DFT results

Compound; Space group; measured; Method; Mean atomic volume [Å³/atom]
cubic AlTi3N; Pm-3m; -; r²SCAN; 14
hexagonal Bi2OsZr6; P-62m; -; r²SCAN; 23
Ba3O2(O2); I4/mmm; -; r²SCAN; 20
orthorhombic Zr2VO9P; Aem2; -; r²SCAN; 14
rhombohedral CdHf3B4; R-3m; -; r²SCAN; 13
orthorhombic ZnLi4PF3; Cmcm; -; r²SCAN; 11
monoclinic Cs2GeS3; C2/m; -; r²SCAN+rVV10; 33
Zr2Nb3Al; R-3m; -; r²SCAN; 20
monoclinic RbCsBr6; P21/m; -; r²SCAN; 38
TlCaF3; Imma; -; r²SCAN+rVV10; 17
monoclinic GaCsTe2; C2/c; volume 38.40 Å³/atom (diffraction); r²SCAN+rVV10; 39
monoclinic Zn2Li4Rb2Te7; C2/m; -; r²SCAN+rVV10; 30
cubic InMg3N; Pm-3m; -; r²SCAN; 17
cubic OsAg13O6; Fm-3c; volume 14.28 Å³/atom (diffraction); r²SCAN; 14
orthorhombic ZrBr2Cl2; Cmmm; -; HSE06+D3; 28
orthorhombic SnHf2O5; Amm2; -; r²SCAN; 14
rhombohedral InScS2; R-3m; -; r²SCAN+rVV10; 22
monoclinic Ga2Hg3S2Br4; C2/m; -; r²SCAN+rVV10; 28
tetragonal PdMgLi; P4/nmm; -; r²SCAN; 16
LiCaP; Pnma; -; HSE06+D3; 18
orthorhombic TiZrSe4; Imma; TiZrSe4 (P2/m): volume 23.13 Å³/atom (diffraction); r²SCAN+rVV10; 24
ThIn2; P6/mmm; -; GGA-PBE; 27
hexagonal bismuth(III) fluoride; P63/mmc; BiF3 (Fm-3m): volume 12.09 Å³/atom (295 K, diffraction); r²SCAN+rVV10; 13
NiAs-type scandium monotelluride; -; -; r²SCAN+rVV10; 25